Computed values

Sc₄Bi₃Se (#65), chemically ordered, Cmmm; r²SCAN; density of states within about 0.4 eV of the Fermi level: 0.397 states/eV per atom
CoAgCu₅ (#160); GGA-PBEsol; formation energy: 0.13 eV/atom
Rb2TcF6 (P-3m1); PET-MAD-S 1.6 (machine-learned potential); volume: 16.1 Å³/atom; vs lab value: volume 16.21 Å³/atom (200 K, diffraction)
Pb₅ZnS₂Te₄ (#8); PET-OMat-S (machine-learned potential); shear modulus (Hill average): 5.53 GPa; Young's modulus (Hill average): 15.19 GPa; Poisson's ratio (Hill average): 0.374; longitudinal speed of sound in a polycrystal: 2.014 km/s; transverse speed of sound in a polycrystal: 0.902 km/s; elastic Debye temperature: 93.38 K
CO2 (R-3c), at 1 GPa; PET-MAD-S 1.6+D3(BJ) (machine-learned potential); volume: 13.1 Å³/atom; vs lab value: CO2 (Pa-3) at ambient pressure: volume 14.82 Å³/atom (150 K, diffraction)
Tl₂RuCl₂Br₄ (#12), (010) plane strained biaxially by -2.25%, remaining dimensions unchanged; PBEsol+DMFT; largest lasting moment of a d shell in the paramagnet: 1.678 μB; largest instantaneous moment of a d shell: 2.090 μB
TiWCo₉Cu (#160), +1.5% strain applied along the [11̄00] axis; GGA-PBEsol; density of states within about 0.4 eV of the Fermi level: 1.095 states/eV per atom; spin polarisation near the Fermi level: -46.46 %; largest spin moment on one atom: 1.366 μB; energy relative to the unstrained cell: 2.137 meV/atom; uniaxial stress, positive in tension: 4.095 GPa
Nb₂CrMn₃Ir₆ (#12); LDA (remark: doubtful: it includes the strain energy of another functional's geometry); formation energy: -0.30 eV/atom